Computed values

cubic Ba3PbS in Pm-3m, #221 / r²SCAN / volume 44 Å³/atom
KAcPo2 in P4/mmm / r2SCAN+rVV10 / volume 38 Å³/atom
BaPd2Al5 in Immm / PBEsol / volume 19 Å³/atom
orthorhombic Mg2PCl in Pmc2_1, #26 / r²SCAN / volume 25 Å³/atom
Mg6GeN2Se in P4/mmm / HSE06 / volume 15 Å³/atom
orthorhombic KLaSn2O6 in Pmn2_1, #31 / r²SCAN / volume 13 Å³/atom
monoclinic W2TcAsSe5 in Cm, #8 / optB86b-vdW / volume 20 Å³/atom
cubic Sc3AlB in Pm-3m, #221 / HSE06 / volume 20 Å³/atom
cubic SrHF in F-43m, #216 / r2SCAN+rVV10 / volume 16 Å³/atom
ThAl2 in P63/mmc / r²SCAN / volume 22 Å³/atom; vs lab value: ThAl2 (P6/mmm): volume 23.13 Å³/atom (diffraction)
GaSn2I5 in I4/mcm / r2SCAN+rVV10 / volume 36 Å³/atom
rhombohedral InGeTe in R-3m, #166 / r2SCAN+rVV10 / volume 31 Å³/atom